{"compound": "RhRu", "space_group": "R-3m", "system": "-2.25% equibiaxial strain in (11-20), other strain components zero", "method": "revTPSS", "remark": "doubtful: the average over energy may be far from the value at the Fermi level itself, and can even change the other way", "density of states within about 0.2 eV of the Fermi level [states/eV per atom]": 0.947}
{"compound": "BiYLi2S4", "space_group": "C2/m", "method": "revPBE", "mean electron mass [m_e]": 0.42}
{"compound": "AlGaY2P4", "space_group": "Cm", "method": "GGA-PBE", "mean electron mass [m_e]": 0.19}
{"compound": "SiO2", "space_group": "Cc", "method": "vdW-DF-cx", "remark": "doubtful", "hole mass (harmonic mean over directions) [m_e]": 2.886}
{"compound": "magnesium ferrite", "space_group": "I41/amd", "method": "SevenNet-0 (machine-learned potential)", "remark": "doubtful", "volume [Å³/atom]": 11.2, "expt.": "MgFe2O4 (P4122): volume 9.98 Å³/atom (diffraction)"}
{"compound": "spinel CdY2S4", "space_group": "Fd-3m", "system": "under 1.5 GPa", "method": "r2SCAN meta-GGA", "remark": "without LO-TO splitting", "top optical phonon [cm-1]": 346}
{"compound": "SnPtSSe3", "system": "sheet", "method": "r2SCAN meta-GGA", "hole mass (harmonic mean over directions) [m_e]": 0.424}
{"compound": "cubic perovskite lead metastannate", "system": "uniaxially strained by +1% along [001]", "method": "vdW-DF-C09", "mean electron mass [m_e]": 0.22}